DFT results

HSE06 hybrid DFT gives Au4Cu2Li3 in C2/m an average DOS within approximately ±0.2 eV of the Fermi level of 0.212 states/eV per atom.

DFT (PBEsol) gives Ag2Pd2SbAs in P4mm, no. 99 (same cell size and shape as Rh2Pd2SbAs) an average DOS within approximately ±0.2 eV of the Fermi level of 0.373 states/eV per atom.

N12-SX gives Hf2Zr2Al3 in P6/mmm, no. 191 (+2% biaxial (0001) strain at constant perpendicular cell length) an average DOS within approximately ±0.2 eV of the Fermi level of 0.289 states/eV per atom.

rev-vdW-DF2 gives CdO in Fm-3m, no. 225 an average DOS within approximately ±0.2 eV of the Fermi level of 0.259 states/eV per atom and a Fermi velocity averaged over the Fermi surface of 2.212 10⁵ m/s.

SCAN gives Sc5PSe4 in I4/m, no. 87 an average DOS within approximately ±0.2 eV of the Fermi level of 0.465 states/eV per atom.

DFT-LDA gives Zr3S4Te2 in P3m1, no. 156 an average DOS within approximately ±0.2 eV of the Fermi level of 0.274 states/eV per atom.

HSE06 hybrid DFT gives MnOs4Co2Pd in I4/mmm, no. 139 (remark: doubtful: the cell isn't fully relaxed) an average DOS within approximately ±0.2 eV of the Fermi level of 0.573 states/eV per atom, a spin polarization around the Fermi energy of 17.10 % and a highest spin magnetic moment among all atomic sites of 3.849 μB.

DFT-LDA predicts that V3Ta5 in P4/mmm has an average DOS within approximately ±0.2 eV of the Fermi level of 1.626 states/eV per atom.

r2SCAN+rVV10 predicts that Nb6FeSn2 in P-62m, no. 189 has an average DOS within approximately ±0.2 eV of the Fermi level of 0.693 states/eV per atom.

HSE03 gives ε-TiO (+1.5% biaxial (0001) strain at constant perpendicular cell length) an average DOS within approximately ±0.2 eV of the Fermi level of 0.083 states/eV per atom.

PBEsol+SOC gives Cr2Co in Fd-3m, no. 227 (same cell size and shape as Cr2Ru) an average DOS within approximately ±0.2 eV of the Fermi level of 1.097 states/eV per atom, a highest spin magnetic moment among all atomic sites of 0.776 μB and a magnitude of the largest atomic orbital magnetic moment of 0.028 μB.

LAK gives MoCo4Al5 in P4/mmm, no. 123 ((100) biaxial strain, ε = -3%) (remark: doubtful: the average over energy may be far from the value at the Fermi level itself, and can even change the other way) an average DOS within approximately ±0.2 eV of the Fermi level of 0.527 states/eV per atom.

HISS predicts that Fe6AlSnC2 in Fm-3m, no. 225 has an average DOS within approximately ±0.2 eV of the Fermi level of 0.281 states/eV per atom, a spin polarization around the Fermi energy of -61.53 % and a highest spin magnetic moment among all atomic sites of 2.268 μB.

SOGGA predicts that IrCo4 in C2/m, no. 12 has an average DOS within approximately ±0.2 eV of the Fermi level of 1.471 states/eV per atom, a spin polarization around the Fermi energy of -22.97 % and a highest spin magnetic moment among all atomic sites of 1.533 μB.

HSE06 hybrid DFT gives Heusler NbCo2Al an average DOS within approximately ±0.2 eV of the Fermi level of 0.211 states/eV per atom, a spin polarization around the Fermi energy of 22.95 % and a highest spin magnetic moment among all atomic sites of 1.396 μB. Experimentally, it has an ordered moment of 0.67 μB (for Co).

HSE06 hybrid DFT predicts that Hf2MoGe2 in P4/mbm, no. 127 has an average DOS within approximately ±0.2 eV of the Fermi level of 0.228 states/eV per atom.

DFT-LDA gives Na6CdSn2 in C2/m, no. 12 (P = 6 GPa) an average DOS within approximately ±0.2 eV of the Fermi level of 0.195 states/eV per atom.

DFT (PBEsol) predicts that Ag4Ru5 in I4/mmm, no. 139 has an average DOS within approximately ±0.2 eV of the Fermi level of 0.861 states/eV per atom.

r2SCAN meta-GGA gives Ru7Al2 in P-3m1 an average DOS within approximately ±0.2 eV of the Fermi level of 0.777 states/eV per atom, a spin polarization around the Fermi energy of 1.45 % and a highest spin magnetic moment among all atomic sites of 1.770 μB.

DFT (PBEsol) gives PuSi in Pnma, no. 62 an average DOS within approximately ±0.2 eV of the Fermi level of 3.241 states/eV per atom, a spin polarization around the Fermi energy of 85.36 % and a highest spin magnetic moment among all atomic sites of 4.932 μB.

DFT (PBEsol) gives Pd4AuCuSn4 in Pm, no. 6 an average DOS within approximately ±0.2 eV of the Fermi level of 0.359 states/eV per atom.

r2SCAN meta-GGA gives NbWGe2Si2 in C2/m, no. 12 (P = 2.5 GPa) an average DOS within approximately ±0.2 eV of the Fermi level of 0.240 states/eV per atom.

TM gives AuCu2Al in P21/m an average DOS within approximately ±0.2 eV of the Fermi level of 0.275 states/eV per atom.

r2SCAN+SOC gives HfVS3Te in P3m1 an average DOS within approximately ±0.2 eV of the Fermi level of 0.390 states/eV per atom, a highest spin magnetic moment among all atomic sites of 1.557 μB and a magnitude of the largest atomic orbital magnetic moment of 0.048 μB.